Computed values

crystal	space group	system	experiment	theory	remark	result
YF3	Fm-3m	on the lattice of BiF3	-	GW (G0W0 from PBE)	-	calculated smallest direct gap 8.726 eV
PdFeOSe	Pm	-	-	PET-OMat-S (machine-learned potential)	doubtful	volume 16 Å³/atom
VTaCN	P3m1	+4.5% equibiaxial strain in (10-10), other strain components zero	-	PET-OMat-S (machine-learned potential)	-	energy relative to the unstrained cell 91.50 meV/atom; mean in-plane stress, positive in tension 29.14 GPa
Mg3Zn3S5Se	P3m1	-2.25% uniaxial strain along [11-20]	-	LAK	-	mean electron effective mass 0.26 m_e
MnRu3Pt2Pd2	Pmmm	-	-	LAK	not the ground state; doubtful: it includes the strain energy of another functional's geometry	formation energy 0.0 eV/atom
ordered Ge0.375Si0.625	Amm2	-0.8% [010] uniaxial strain	-	GGA-PBEsol	-	energy relative to the unstrained cell 0.637 meV/atom; uniaxial stress, positive in tension -1.195 GPa
chalcopyrite ZnGeAs2	I-42d	-1.5% biaxial strain in the (110) plane	-	PBE+D3(BJ)	-	mean electron effective mass 0.03 m_e
MoW2Si6	C2/m	-	-	PET-OMat-S (machine-learned potential)	-	lowest optical phonon at the zone centre (negative if imaginary) 121.6 cm⁻¹
PbBaO3	Imma	uniaxial strain ∥ [100]: +1%, transverse dimensions constant	-	r²SCAN	without LO-TO splitting	highest zone-center phonon frequency 602 cm-1
2H-AlN	-	-	band gap = 6.28 eV	GGA-PBEsol	-	calculated band gap 4.1 eV
Fe3LaBa2O9	P-3m1	+2% [11-20] uniaxial strain	-	DFT-LDA	-	volume 11 Å³/atom
V2ZrSSe5	P3m1	-1.2% biaxial strain parallel to (0001)	-	PBE+D3(BJ)	-	density of states within about 0.2 eV of the Fermi level 0.444 states/eV per atom; spin polarisation near the Fermi level 21.30 %; largest spin moment on one atom 0.921 μB; energy relative to the unstrained cell 2.139 meV/atom; mean in-plane stress, positive in tension -1.159 GPa
LiSb2	Cmcm	-	-	GGA-PBEsol	-	density of states within about 0.2 eV of the Fermi level 0.363 states/eV per atom
TiSi3O8	C2	-	-	PBEsol+U	doubtful	mean electron effective mass 4.79 m_e
tetragonal BaTiO3	P4mm	-	-	DFT-LDA	doubtful: it includes the strain energy of another functional's geometry	energy relative to the Pm structure 0.47 meV/atom
beta-Zn2P2O7	C2/m	at 3 GPa	Zn2P2O7 (C2/c) at ambient pressure: volume = 10.96 Å³/atom (diffraction)	r²SCAN	-	volume 11 Å³/atom
Ga3PAs2	P3m1	-	-	PET-OMat-S (machine-learned potential)	-	formation energy -0.4 eV/atom
Pb6C5Ge	R3	-	-	GGA-PBEsol	-	volume 20 Å³/atom
Si3GeSn2	Imm2	-1.6% uniaxial strain along [001]	-	PET-OMAD-S (machine-learned potential)	-	volume 25 Å³/atom
NbZr3O8	Pmm2	-	-	GGA-PBEsol	doubtful	density of states within about 0.4 eV of the Fermi level 0.306 states/eV per atom
γ′-Fe4C	Pm-3m	+3% biaxial strain in the (001) plane	-	WC	-	net magnetic moment 1.7 μB/atom
SrBa3O2Br4	Cm	-	-	GGA-PBE	-	density 4.416 g/cm³; mean distance to the nearest neighbour 2.788 Å; lattice constant a 14.68 Å; lattice constant b 6.656 Å; lattice constant c 7.494 Å; β of the conventional cell 119.1 °
InAlBi2	R-3m	+1.5% uniaxial strain along [0001]	-	PET-OMAD-S (machine-learned potential)	-	volume 28 Å³/atom
V2CO	R-3m	-	-	r²SCAN	-	density of states at the Fermi level 0.485 states/eV per atom; mean Fermi velocity 4.328 10⁵ m/s